Computed values

When GaAl3N4 (alloy, P63mc) is measured, the band gap is 5.2 eV (film, doped, 295 K, photoluminescence). A neutral gallium-on-aluminum antisite defect (site 1 of 3) in GaAl3N4 [P3m1, #156] (+3% biaxial strain in the (0001) plane, 32-atom supercell) was studied in HSE06@PBE, where its computed widest DOS gap near the Fermi level EF equals 4.183 eV and its computed gap between the highest occupied and lowest unoccupied levels equals 4.183 eV.
Measurements on undoped CdSe0.4Te0.6 (alloy) find a band gap of 1.32 eV (minimum of gap versus composition). A phosphorus-on-selenium substitution (site 2 of 2) in Cd5Se2Te3 [R3m, #160] (with 16.7% phosphorus) was studied in GGA-PBE, where its computed widest DOS gap near the Fermi level EF equals 0.451 eV and its computed gap between the highest occupied and lowest unoccupied levels equals 0.000 eV.
As measured, Mg0.5Zn0.5O (alloy) has a band gap of 4.5 eV (film). MgZnO2 [P3m1] was studied in r²SCANh, where its computed widest DOS gap near the Fermi level EF equals 3.110 eV and its computed gap between the highest occupied and lowest unoccupied levels equals 3.110 eV.
As measured, Cd0.5Zn0.5S0.5Se0.5 (wurtzite, P63mc) has a band gap of 2.45 eV (film, 300 K, optical transmission). A neutral selenium-on-sulfur antisite defect in CdZnSSe [P3m1, #156] (36-atom host supercell) was studied in PBE0, where its computed widest DOS gap near the Fermi level EF equals 2.441 eV and its computed gap between the highest occupied and lowest unoccupied levels equals 2.441 eV.
Within GGA-PBE, a carbon-on-phosphorus substitution (site 2 of 3) in Al2PAs [Pm, #6] (with 8.33% carbon) is found to have a computed widest DOS gap near the Fermi level EF of 1.250 eV and a computed gap between the highest occupied and lowest unoccupied levels of 0.000 eV.
A neutral sulfur vacancy (site 1 of 3) in Cd2SSe [Cm, #8] (36-atom host supercell) was studied in HSE06@PBE, where its computed widest DOS gap near the Fermi level EF equals 2.034 eV and its computed gap between the highest occupied and lowest unoccupied levels equals 2.034 eV.
Within HSE06 hybrid DFT, a zirconium-on-scandium substitution (site 1 of 2) in Na2LiSc3S6 [P2/m, #10] (1 out of 6) is found to have a computed widest DOS gap near the Fermi level EF of 0.613 eV and a computed gap between the highest occupied and lowest unoccupied levels of 0.000 eV.
A neutral aluminum-on-indium antisite defect in ScInAl2O6 [R3, #146] (40-atom host supercell) was studied in GGA-PBE, where its computed widest DOS gap near the Fermi level EF equals 3.796 eV and its computed gap between the highest occupied and lowest unoccupied levels equals 3.796 eV.
A neutral chlorine interstitial in Cs2ClBr [P4/mmm, #123] (+1.2% biaxial strain in the (001) plane, 32-atom supercell) was studied in HSE06@PBE, where its computed widest DOS gap near the Fermi level EF equals 3.313 eV, its computed gap between the highest occupied and lowest unoccupied levels equals 1.403 eV, its net μ_spin per cell equals 1 Bohr magnetons and its maximum local spin moment equals 0.196 Bohr magnetons.
Zn4S3Se [P3m1, #156] was studied in HSE06@PBE, where its computed widest DOS gap near the Fermi level EF equals 2.743 eV and its computed gap between the highest occupied and lowest unoccupied levels equals 2.743 eV.
A molybdenum-on-tungsten substitution (next to 3 S and 3 Te) in W2S2SeTe [P3m1, #156] (1 out of 8) was studied in r²SCAN+rVV10, where its computed widest DOS gap near the Fermi level EF equals 0.667 eV and its computed gap between the highest occupied and lowest unoccupied levels equals 0.667 eV.
Experiment gives undoped CdTe (β, F-43m) a band gap of 1.44 eV (300 K). Within HSE06 hybrid DFT, Bi substituting for Te in zinc-blende CdTe [F-43m] (1 in 16) (remark: doubtful) is found to have a computed widest DOS gap near the Fermi level EF of 0.780 eV, a net μ_spin per cell of 1 Bohr magnetons and a maximum local spin moment of 0.300 Bohr magnetons.
As measured, undoped IrS2 (Pnma) has an optical gap of 0.9 eV (298 K). Within r2SCAN meta-GGA, As substituting for S (site 4 of 4) in IrS2 [Pnma] (1 in 32) is found to have a computed widest DOS gap near the Fermi level EF of 0.223 eV and a computed gap between the highest occupied and lowest unoccupied levels of 0.000 eV.
A zirconium-on-yttrium substitution in lanthanum yttrium oxide (LaYO3) [P3m1, #156] (with 25% zirconium) was studied in HSE06@PBE, where its computed widest DOS gap near the Fermi level EF equals 4.029 eV, its computed gap between the highest occupied and lowest unoccupied levels equals 0.809 eV, its net μ_spin per cell equals 1 Bohr magnetons and its maximum local spin moment equals 0.179 Bohr magnetons.
Experiment gives Ta2O5 (phase not stated) a band gap of 4.0 eV (n-type). Within LDA+U, tantalum(V) oxide (Ta2O5) [Cmmm, #65] is found to have a computed widest DOS gap near the Fermi level EF of 1.901 eV and a computed gap between the highest occupied and lowest unoccupied levels of 1.901 eV.
A selenium-on-phosphorus substitution in Al4PAs2Sb [P-42m, #111] (1 out of 8) was studied in GGA-PBE, where its computed widest DOS gap near the Fermi level EF equals 0.644 eV and its computed gap between the highest occupied and lowest unoccupied levels equals 0.000 eV.